First-principles data

Q: What does PET-OMat-S (machine-learned potential) give for Ba2Ag6AlGa3 (P-6m2) (remark: without LO-TO splitting)?
A: The highest phonon wavenumber at q = 0 (without LO–TO splitting) is 240 cm-1.

Task: estimate the rVV10 result for rhombohedral CIN (R3m) (at 1 GPa) (remark: without LO-TO splitting).
Answer: highest phonon wavenumber at q = 0 (without LO–TO splitting) 2143 cm-1
Experiment gives CIN (R3m) at ambient pressure a highest zone-centre phonon of 2172 cm⁻¹ (78 K, Raman).

Task: estimate the LDA result for cubic PdSi2 (Fm-3m) (remark: without LO-TO splitting).
Answer: highest phonon wavenumber at q = 0 (without LO–TO splitting) 275 cm-1

Task: estimate the HSE06 result for TaNiCuSi2 (I-4m2) (remark: without LO-TO splitting).
Answer: highest phonon wavenumber at q = 0 (without LO–TO splitting) 582 cm-1

Q: What does PBEsol give for Y5SbP4 (Immm) (remark: without LO-TO splitting)?
A: The highest phonon wavenumber at q = 0 (without LO–TO splitting) is 302 cm-1.

Q: What does PBEsol give for tetragonal Ta3VW2 (P4/mmm) (remark: without LO-TO splitting)?
A: The highest phonon wavenumber at q = 0 (without LO–TO splitting) is 241 cm-1.

Q: What does r2SCAN give for tetragonal CaCsP (P4/nmm) (+1% biaxial strain in the (001) plane) (remark: without LO-TO splitting)?
A: The highest phonon wavenumber at q = 0 (without LO–TO splitting) is 239 cm-1.

Q: What does r2SCAN give for MgO3Si post-perovskite (Cmcm) (remark: without LO-TO splitting)?
A: The highest phonon wavenumber at q = 0 (without LO–TO splitting) is 828 cm-1.
Experimentally, MgO3Si (R-3) has a highest zone-centre phonon of 802 cm⁻¹ (powder, 293 K, Raman spectroscopy).

Q: What does SevenNet-l3i5 (machine-learned potential) give for cubic F6InLa (Fm-3m) (remark: without LO-TO splitting)?
A: The highest phonon wavenumber at q = 0 (without LO–TO splitting) is 591 cm-1.

Task: estimate the HSE12s result for LaZn2Sb (P4/mmm) (remark: without LO-TO splitting).
Answer: highest phonon wavenumber at q = 0 (without LO–TO splitting) 167 cm-1

Task: estimate the PBEsol result for cubic Al12Mn (Im-3) (remark: without LO-TO splitting).
Answer: highest phonon wavenumber at q = 0 (without LO–TO splitting) 377 cm-1

Q: What does PBEsol give for Ti2Nb2Ru (I4/mmm) (remark: without LO-TO splitting)?
A: The highest phonon wavenumber at q = 0 (without LO–TO splitting) is 314 cm-1.

Task: estimate the PBEsol result for hexagonal AlCd2 (P-62m) (remark: without LO-TO splitting).
Answer: highest phonon wavenumber at q = 0 (without LO–TO splitting) 204 cm-1

Q: What does LDA give for tetragonal AsCa4OSb (I4mm) (+1.6% biaxial strain in the (100) plane, other dimensions held) (remark: without LO-TO splitting)?
A: The highest phonon wavenumber at q = 0 (without LO–TO splitting) is 394 cm-1.

Task: estimate the r2SCAN result for theta-Al2O3 (C2/m) (at 1.5 GPa) (remark: without LO-TO splitting).
Answer: highest phonon wavenumber at q = 0 (without LO–TO splitting) 855 cm-1
Experimentally, Al2O3 (corundum, R-3c) at ambient pressure has a highest zone-centre phonon of 751 cm⁻¹ (ceramic, Raman backscattering).

Task: estimate the rVV10 result for monoclinic GaISe (C2/m) (on the lattice of AlSeI) (remark: without LO-TO splitting).
Answer: highest phonon wavenumber at q = 0 (without LO–TO splitting) 261 cm-1

Task: estimate the PBEsol result for tetragonal Al3BaMg (I-4m2) (-1% uniaxial strain along [100]) (remark: without LO-TO splitting).
Answer: highest phonon wavenumber at q = 0 (without LO–TO splitting) 322 cm-1

Q: What does PBEsol give for hexagonal RbSe2Ta (P-6m2) (remark: without LO-TO splitting)?
A: The highest phonon wavenumber at q = 0 (without LO–TO splitting) is 263 cm-1.

Q: What does BEEF-vdW give for tetragonal ordered Sr0.25Ca0.75S (P4/mmm) (remark: without LO-TO splitting)?
A: The highest phonon wavenumber at q = 0 (without LO–TO splitting) is 281 cm-1.

Q: What does r2SCAN give for tetragonal AlCuS4Sn (I-4) (remark: without LO-TO splitting)?
A: The highest phonon wavenumber at q = 0 (without LO–TO splitting) is 442 cm-1.

Q: What does r²SCAN+D3(BJ) give for trigonal S3SiTl (P-31m) (remark: without LO-TO splitting)?
A: The highest phonon wavenumber at q = 0 (without LO–TO splitting) is 535 cm-1.

Q: What does PBEsol give for tetragonal Pd5Ti3 (P4/mmm) (-1.5% biaxial strain in the (001) plane) (remark: without LO-TO splitting)?
A: The highest phonon wavenumber at q = 0 (without LO–TO splitting) is 266 cm-1.

Q: What does PET-MAD-S 1.6 (machine-learned potential) give for rhombohedral BaGaNiSr (R3m) (at 2 GPa) (remark: without LO-TO splitting)?
A: The highest phonon wavenumber at q = 0 (without LO–TO splitting) is 191 cm-1.

Task: estimate the r2SCAN result for orthorhombic K2Mg3P4Si (C222) (remark: without LO-TO splitting).
Answer: highest phonon wavenumber at q = 0 (without LO–TO splitting) 434 cm-1

Task: estimate the PET-MAD-S 1.6 (machine-learned potential) result for W2NbSb (P42/mmc) (remark: without LO-TO splitting).
Answer: highest phonon wavenumber at q = 0 (without LO–TO splitting) 306 cm-1

Q: What does PBEsol give for orthorhombic BaLu4O8Pb (Amm2) (+3% biaxial strain in the (001) plane) (remark: without LO-TO splitting)?
A: The highest phonon wavenumber at q = 0 (without LO–TO splitting) is 540 cm-1.

Task: estimate the PET-MAD-S 1.6 (machine-learned potential) result for Ta5Cu (Cmmm) (remark: without LO-TO splitting).
Answer: highest phonon wavenumber at q = 0 (without LO–TO splitting) 171 cm-1

Task: estimate the LDA result for 3R-MoSe2 (R3m) (-3% uniaxial strain along [11-20], other dimensions held) (remark: without LO-TO splitting).
Answer: highest phonon wavenumber at q = 0 (without LO–TO splitting) 352 cm-1
Experimentally, MoSe2 (bilayer, P63/mmc) has a highest zone-centre phonon of 354 cm⁻¹ (few layers, 2 layers, 4 K, near-resonant Raman).

Task: estimate the r2SCAN result for BaCdIn3 (I-4m2) (-1% uniaxial strain along [100]) (remark: without LO-TO splitting).
Answer: highest phonon wavenumber at q = 0 (without LO–TO splitting) 158 cm-1

Task: estimate the MACE-MPA-0 (machine-learned potential) result for rhombohedral Al6Si5 (R-3c) (-1.6% biaxial strain in the (0001) plane) (remark: without LO-TO splitting).
Answer: highest phonon wavenumber at q = 0 (without LO–TO splitting) 383 cm-1

Task: estimate the r2SCAN result for tetragonal CrFeV4 (P4/mmm) (remark: without LO-TO splitting).
Answer: highest phonon wavenumber at q = 0 (without LO–TO splitting) 347 cm-1

Task: estimate the PBEsol result for HfRh2Cu (P4/mmm) (remark: without LO-TO splitting).
Answer: highest phonon wavenumber at q = 0 (without LO–TO splitting) 220 cm-1